Calculated properties

Calculations on KAgO in I4/mmm with r²SCAN yield an ε∞ of 3.66, a frequency of the lowest-lying optical mode of 47 cm⁻¹, a max. Gamma-point phonon frequency (incl. LO/TO splitting) of 547 cm⁻¹ and a frequency of K vibrating in phase with its periodic images of 139 cm⁻¹. With r²SCAN, we obtain for LiHgS in I4/mmm an ε∞ of 3.96, a min. optical phonon freq. (Γ point) of 41 cm⁻¹ and a max. Gamma-point phonon frequency (incl. LO/TO splitting) of 424 cm⁻¹. Calculations on barium titanate in C222₁ with r²SCAN yield an ε∞ of 4.86, a min. optical phonon freq. (Γ point) of 33 cm⁻¹, a max. Gamma-point phonon frequency (incl. LO/TO splitting) of 782 cm⁻¹ and an average frequency ω_avg of the polar lattice vibrations of 60 cm⁻¹. In the lab, BaTiO3 (tetragonal perovskite, P4mm) shows an electronic permittivity of 5.3 (single crystal, ellipsometry). With r²SCAN, we obtain for SrHfN₂ in P6₃/mmc an ε∞ of 8.27. With r²SCAN, we obtain for Ti₂NbO₂N₃ in Cmc2₁ an ε∞ of 9.40, a min. optical phonon freq. (Γ point) of 109 cm⁻¹, a max. Gamma-point phonon frequency (incl. LO/TO splitting) of 847 cm⁻¹, a lowest polar phonon frequency of 127 cm⁻¹ and a zero-frequency birefringence of 4.30. Calculations on aluminum vanadate in I4₁/a with r²SCAN yield an ε∞ of 3.56, a min. optical phonon freq. (Γ point) of 77 cm⁻¹, a max. Gamma-point phonon frequency (incl. LO/TO splitting) of 992 cm⁻¹ and an average frequency ω_avg of the polar lattice vibrations of 391 cm⁻¹. Calculations on La3ONS2 in C2/m with r²SCAN yield an ε∞ of 5.59, a min. optical phonon freq. (Γ point) of 63 cm⁻¹ and a max. Gamma-point phonon frequency (incl. LO/TO splitting) of 600 cm⁻¹. Calculations on LiScSe₂ in R-3m with r²SCAN yield an ε∞ of 7.17. Calculations on Tl₂Se₂S in Cmc2₁ with r²SCAN yield an ε∞ of 10.16. Calculations on ZrGeO4 in I41/a with r²SCAN yield an ε∞ of 4.53, a frequency of the lowest-lying optical mode of 169 cm⁻¹, a max. Gamma-point phonon frequency (incl. LO/TO splitting) of 833 cm⁻¹, a greatest of the three principal refractive indices of 2.15 and a maximum principal-axis Born charge Z* for Zr of 5.25 e. With r²SCAN, we obtain for Sn₆SiF₁₆ in C2/c an ε∞ of 3.12. With r²SCAN, we obtain for sodium cyanate in R3m an ε∞ of 2.14, a min. optical phonon freq. (Γ point) of 123 cm⁻¹ and a max. Gamma-point phonon frequency (incl. LO/TO splitting) of 2342 cm⁻¹. Calculations on PbZnF₆ in R-3 with r²SCAN yield an ε∞ of 2.69, a min. optical phonon freq. (Γ point) of 119 cm⁻¹ and a max. Gamma-point phonon frequency (incl. LO/TO splitting) of 561 cm⁻¹. Calculations on SrPbO2 in R-3m with r²SCAN yield an ε∞ of 5.49, a frequency of the lowest-lying optical mode of -36 cm⁻¹ and a max. Gamma-point phonon frequency (incl. LO/TO splitting) of 425 cm⁻¹. Calculations on Sc₃AsO₆ in P-3 with r²SCAN yield an ε∞ of 4.12. Calculations on KCl₂F in P-6m2 with HSE06 yield an ε∞ of 2.26, a min. optical phonon freq. (Γ point) of 67 cm⁻¹ and a max. Gamma-point phonon frequency (incl. LO/TO splitting) of 499 cm⁻¹.